Calculations on CO2 (P42/mnm) with HISS yield a calculated energy gap of 9.32 eV.
With PBEsol, we obtain for titanium digermanide (Pnma, orthorhombic) a mean atomic volume of 16.0 Å^3/atom. Experiment gives TiGe2 (Fddd) a volume of 15.97 Å³/atom (diffraction).
Calculations on Ga3AlP2As2 (R3m, rhombohedral) with PBEsol yield a mean atomic volume of 21.4 Å^3/atom.
Calculations on Sb4O2S2TeSe (P-1, triclinic) (P-1 atomic arrangement with 67% mixed pairs) with r²SCAN+D4 (remark: doubtful: it includes the strain energy of another functional's geometry) yield a configurational energy (Cm ordering taken as zero) of 2.187 meV per atom.